Computed values

Task: estimate the DFT-LDA result for a sheet of Bi2STe2 (R-3m) (3-layer stack).
Answer: calculated minimum direct band gap 0.387 eV
In the lab, bulk Bi2STe2 (R-3m) shows a band gap of 0.22 eV (polycrystal, from the Seebeck coefficient against temperature).

Q: What does GGA-PBEsol give for ordered Hg0.25Zn0.75Te (Cm)?
A: The E_form is -0.32 eV per atom.

Task: estimate the PBE+D3(BJ) result for a sheet of ordered MoS1.5Se0.5 (Pmn2_1) (number of layers: 1).
Answer: mean nearest-neighbour distance 2.421 Å, geometric thickness (center to center of the outermost atoms) 3.294 Å, cell length a 3.184 Å and unit cell dimension b 5.510 Å

Q: What does GGA-PBE give for a (0001) film of tungsten disilicide (ca. 9 Å thick, outermost silicon exchanged for arsenic)?
A: The DOS near E_F (about ±0.2 eV) is 0.628 states/eV per atom.